Computed values

InGaO3 (space group I4/mcm, no. 140), P = 7.5 GPa
functional: PBEsol
cell volume per atom: 10.4 Å³/atom
measured: InGaO3 (P63/mmc) at ambient pressure: volume = 11.42 Å³/atom (diffraction)